Task: estimate the HSE06 result for AgAl3Te5 [P21].
Answer: theoretical energy gap 2.07 eV

Task: estimate the HSE06 result for Be2(BO3)F [R-3c].
Answer: theoretical energy gap 8.16 eV

Q: What does HSE06 give for Li4ZrO4 [Cmcm]?
A: The theoretical energy gap is 6.10 eV.

Q: What does r²SCAN give for BaAlH5 [Pna21]?
A: The theoretical energy gap is 3.18 eV.

Task: estimate the r²SCAN+rVV10 result for CsPbI3 [Fddd].
Answer: theoretical energy gap 3.25 eV

Task: estimate the HSE06 result for Ra3IBr5 [Amm2].
Answer: theoretical energy gap 4.67 eV

Q: What does HSE06 give for MgCdGe2P4 [I-4]?
A: The theoretical energy gap is 2.14 eV.

Task: estimate the DD-r²SCANH with spin-orbit coupling result for CuBS2 [Pca21].
Answer: theoretical energy gap 3.12 eV
When CuBS2 (I-42d) is measured, the band gap is 3.61 eV (powder, UV-Vis diffuse reflectance).

Task: estimate the HSEsol result for MgBeSiC2 [P2/m].
Answer: theoretical energy gap 2.42 eV

Q: What does HSE06 give for Zr2I3Br3 [P-62m]?
A: The theoretical energy gap is 0.96 eV.

Task: estimate the r²SCAN result for Ba2MnS3 [C2221].
Answer: theoretical energy gap 2.13 eV

Task: estimate the DD-r²SCANH with spin-orbit coupling result for α-NaFeO2-type SrHfN2 [R-3m].
Answer: theoretical energy gap 1.25 eV

Q: What does HSE06 give for CsRb4AuAs2 [R-3m]?
A: The theoretical energy gap is 1.48 eV.

Q: What does r²SCAN give for Zr4Pt2N [Fd-3m]?
A: The theoretical energy gap is 0.00 eV.

Task: estimate the HSE06 result for Ba2AsP5 [Cm].
Answer: theoretical energy gap 0.26 eV

Q: What does HSE06 give for stannite Cu2MgSnS4?
A: The theoretical energy gap is 1.48 eV.
As measured, it has a band gap of 1.6 eV.